DFT-HSE06 gives Ca<sub>2</sub>MnO<sub>3</sub> [Immm] an onset energy of strong light absorption (abs. coeff. 10/μm) of 5.991 eV, a reflectivity at 589 nm of 10.74 %, an optical constant n at 589 nm of 1.975, a k (589 nm) of 0.000, an optical constant n at 193 nm of 1.742 and a k (193 nm) of 1.039.

MS0 gives Ti<sub>2</sub>V<sub>2</sub>C<sub>3</sub> [R3m] (at 6 GPa) (remark: doubtful: the average over energy may be far from the value at the Fermi level itself, and can even change the other way) an electronic DOS in a window of about ±0.2 eV centered on the Fermi energy of 0.377 states/eV per atom.

HSE06+D3 gives Sb2Se2Te [R-3m] (+2% uniaxial strain along [11-20], other dimensions held) a calculated E<sub>gap</sub> of 0.80 eV.

SevenNet-l3i5 (machine-learned potential) gives Hf<sub>4</sub>C<sub>2</sub>TeSe [P-6m2] an elastic stiffness coefficient c<sub>44</sub> of 57.86 GPa, a polycrystalline Poisson's ratio ν (Hill average) of 0.327, a polycrystalline longitudinal sound velocity of 4.605 km s⁻¹, a transverse sound velocity v<sub>t</sub> of the polycrystalline aggregate of 2.333 km s⁻¹ and a Debye temperature derived from elastic moduli of 303.0 K.

DFT-r2SCAN gives Pb<sub>2</sub>CdS<sub>2</sub>Se [Imm2] (shear strain of +0.75% between the [001] and [100] directions) (remark: doubtful) an effective mass of electrons of 0.19 m0.

QSGW gives In<sub>2</sub>PbZrO<sub>6</sub> [R3] a calculated E<sub>gap</sub> of 4.48 eV.

WC gives Lu₆TeSSe [No. 8] an electronic DOS in a window of about ±0.2 eV centered on the Fermi energy of 0.730 states/eV per atom.

SevenNet-0 (machine-learned potential) gives CaTiSeO<sub>6</sub> [P-31m] a bulk modulus of 81 GPa.

DFT-r2SCAN predicts that Zn<sub>7</sub>Cu [Fmmm] has a maximum first-shell bond length around zinc of 2.871 Å.

rev-vdW-DF2 predicts that WSSe [P3m1] (ordering with P3m1 symmetry, 13% of pairs unlike) has an atomic volume of 19.3 Å³ per atom.

PET-OMat-S (machine-learned potential) gives La2W2C3 [C2/m] an atomic volume of 16.6 Å³ per atom.

PBEsol+DMFT gives TiBr2Cl [Ama2] a largest persistent d-electron local moment in the paramagnet of 0.527 Bohr magnetons, a largest equal-time local magnetic moment of any d shell of 1.433 Bohr magnetons and a quasiparticle mass enhancement of 1.570.

r2SCAN+rVV10 gives HgCN<sub>2</sub> [P2<sub>1</sub>/c] a hole conductivity effective mass (directional harmonic mean) of 1.020 m0.

PET-OMat-S+D3(BJ) (machine-learned potential) predicts that In<sub>4</sub>Ga<sub>2</sub>Se<sub>5</sub>S [P3m1] (at 4 GPa) has an atomic volume of 24.6 Å³ per atom.

DFT-PBEsol predicts that SrIn [P6<sub>3</sub>/mmc] has a formation energy from the elements of -0.28 eV/atom.

DFT-HSE06 predicts that Mg4CrSTe4 [I-4] has a net magnetic moment μ of 0.40 μB/atom.

DFT-r2SCAN predicts that β-FeSi<sub>2</sub> (+3% biaxial strain parallel to (100)) has a hole conductivity effective mass (directional harmonic mean) of 0.268 m0, an elastic strain energy of 31.04 meV per atom and a ⟨σ<sub>∥</sub>⟩ (tension positive) of 12.81 GPa. Experiment gives unstrained FeSi2 (Cmce) a hole mass of 0.9 m_e (multi-band fit to Udono's measured conductivity).

MACE-MPA-0 (machine-learned potential) predicts that Pb<sub>2</sub>SnTiO<sub>6</sub> [Fm-3m] has an atomic volume of 13.3 Å³ per atom.

DFT-PBEsol predicts that CuScSnSe4 [Imma] has a formation energy from the elements of -0.78 eV/atom.

DFT-PBEsol predicts that Tl<sub>2</sub>RbAsF<sub>6</sub> [Fm-3m] (cell parameters taken from Cs<sub>2</sub>RbAsF<sub>6</sub>) has a calculated minimum direct energy gap of 2.795 eV.

DFT-HSE06 predicts that Ti4CrCN4 [I4mm] has a maximum local spin moment of 2.614 Bohr magnetons.

DFT-r2SCAN predicts that Sc<sub>3</sub>TiN<sub>4</sub> [P2/c] (cell parameters taken from Sc<sub>3</sub>CrN<sub>4</sub>) has an electronic DOS in a window of about ±0.4 eV centered on the Fermi energy of 0.213 states/eV per atom.

DFT-PBEsol predicts that AlB2-type TaB<sub>2</sub> has an atomic volume of 9.0 Å³ per atom. In the lab, TaB2 (P6/mmm) shows a volume of 8.81 Å³/atom (diffraction).

DFT-PBEsol gives La3Ni2S6 [I4/mmm] (-2.4% biaxial strain in the (001) plane) an electronic DOS in a window of about ±0.4 eV centered on the Fermi energy of 0.525 states/eV per atom, an elastic strain energy of 13.68 meV per atom and a ⟨σ<sub>∥</sub>⟩ (tension positive) of -4.109 GPa.